First-principles data

## zinc(II) oxide (P3m1)
LAK results
onset of strong absorption (10 per μm): 3.267 eV
reflectance at 589 nm: 12.14 %
refractive index at 589 nm: 2.018
extinction coefficient at 589 nm: 0.282
refractive index at 193 nm: 1.951
extinction coefficient at 193 nm: 0.359
experimental value: ZnO (wurtzite, P63mc): refractive index = 2 (300 K)

## zirconium ditelluride (R-3m)
vdW-DF-C09 results
density of states within about 0.2 eV of the Fermi level: 0.321 states/eV per atom

## Y-Ag-Cd compound Y₂AgCd (P4/mmm)
DFT (r2SCAN) results
lattice constant a: 3.662 Å
lattice constant c: 7.437 Å
density: 6.627 g/cm³
mean distance to the nearest neighbour: 3.166 Å
shortest distance from Cd to its first shell of neighbours: 3.234 Å
longest distance from Cd to its first shell of neighbours: 3.718 Å

## Ga₅NAs₄ (Imm2)
DFT (PBEsol) results
volume: 20.0 Å³/atom

## Ti-Nb-Ru-Co compound TiNbRu₂Co₂ (Imm2), +2.25% biaxial strain in the (010) plane, other dimensions held
DFT (r2SCAN) results
computed band gap: 0.00 eV

## Sr-Li-Pd compound Sr₃LiPd₃ (Cmcm)
DFT (PBEsol) results
volume: 24.4 Å³/atom

## BaAgAsO4 (P-42c)
DFT-LDA results
remark: doubtful: it includes the strain energy of another functional's geometry
formation energy: -1.59 eV/atom

## La2Au6Tl (P-3m1)
PET-MAD-S 1.6 (machine-learned potential) results
bulk modulus: 85 GPa

## C11b Ti₂Pd
DFT (r2SCAN) results
lattice constant a: 3.104 Å
lattice constant c: 9.946 Å
density: 7.008 g/cm³
mean distance to the nearest neighbour: 2.735 Å
shortest distance from Pd to its first shell of neighbours: 2.735 Å
longest distance from Pd to its first shell of neighbours: 2.735 Å
experimental value: a = 3.09, c = 10.054 Å (X-ray powder diffraction)

## Sr₅N₂SeS (Cm)
DFT (r2SCAN) results
volume: 26.0 Å³/atom

## barium dysprosium bismuth oxide (Ba₂DyBiO₆) (Fm-3m), at 6 GPa
DFT (r2SCAN) results
remark: doubtful: the average over energy may be far from the value at the Fermi level itself, and can even change the other way
density of states within about 0.2 eV of the Fermi level: 0.316 states/eV per atom

## ordered Cs₀.₂₅Rb₀.₇₅Na₀.₅Li₀.₅Te (Fmm2)
hybrid DFT (HSE06) results
remark: doubtful
hole mass (harmonic mean over directions): 0.909 m_e